lime (CaO), -1.5% [001] uniaxial strain
functional: PBEsol
atomic volume: 13 Å³ per atom
experiment: unstrained CaO (Fm-3m): volume 13.91 Å³/atom (diffraction)